Simulation summary

orthorhombic MnCo₂Cu₄Pt [Fmm2, no. 42], on the lattice of MnCo2Ni4Pt; r2SCAN; net magnetic moment: 0.98 μB per atom
TiMnO3 [R3c], at 10 GPa; rSCAN; net magnetic moment: 0.00 μB per atom
trigonal Fe₅Pb [P3̄m1, no. 164], on the lattice of Fe5Ge; r2SCAN; net magnetic moment: 2.07 μB per atom
TlCuF3 [Pm-3m]; r2SCAN+rVV10; net magnetic moment: 0.20 μB per atom
rhombohedral Fe₃Ge₂ [R3̄m, no. 166], spins up-up-down; PBEsol+SOC (remark: doubtful); net magnetic moment: 0.20 μB per atom [experiment: Fe1.5Ge (alloy, Ni2In type, P63/mmc): saturation moment per atom 0.84 μB]
orthorhombic Mo₃Pt₃Co₂ [Pmm2, no. 25], +4.5% shear strain between [001] and [100]; BLYP; net magnetic moment: 0.35 μB per atom
tetragonal U₂PdC₂ [I4/mmm, no. 139]; PBEsol+SOC (remark: doubtful); net magnetic moment: 0.37 μB per atom
TiV3W8 [P-4m2]; r2SCAN; net magnetic moment: 0.18 μB per atom
RbNaMnH6 [F-43m], on the lattice of KNaMnH6; rSCAN; net magnetic moment: 0.33 μB per atom
pyrite-type MnTe2 [Pa-3]; HSE06; net magnetic moment: 1.67 μB per atom
cubic Ni₂MnSb [Fm3̄m, no. 225], on the lattice of Ni2MnGa; PBEsol; net magnetic moment: 0.90 μB per atom [experiment: unstrained Ni2MnSb (Fm-3m): saturation moment per atom 0.825 μB]
cubic Mn₂CoGe [F4̄3m, no. 216], at 4 GPa; mBEEF (remark: doubtful: the run may have ended in a false, metastable or unconverged electronic or spin state); net magnetic moment: 1.99 μB per atom [experiment: Mn2CoGe (F-43m) at ambient pressure: saturation moment per atom 0.7475 μB (polycrystal, 5 K, SQUID)]